{"compound": "Y2O3", "space_group": "P21/m", "method": "SevenNet-l3i5+D3(BJ) (machine-learned potential)", "formation energy [eV/atom]": -3.6, "lab value": "Y2O3 (cubic, Ia-3): formation enthalpy -1905 kJ/mol (thermochemical tables)"}
{"compound": "Ge5C7", "space_group": "Pmm2", "method": "PET-OMAD-S (machine-learned potential)", "lowest optical phonon at the zone centre (negative if imaginary) [cm⁻¹]": 69.90}